Simulation summary

- (010) PtPdSi2 surface (space group Pmc21, orthorhombic), 6.1 Å film: DFT-PBE mean nearest-neighbour (NN) spacing 2.401 angstrom, slab thickness d between the centres of the outermost atoms 4.760 angstrom, shortest interatomic distance 2.372 angstrom
- Cd4Se3S (space group P-43m, cubic): DFT-PBEsol (remark: doubtful) mean clamped-ion dielectric constant 8.903, orientationally averaged refractive index in the long-wavelength limit 2.984; vs experimental value: CdSe0.75S0.25 (alloy, P63mc): refractive index 2.38 (film, transmission)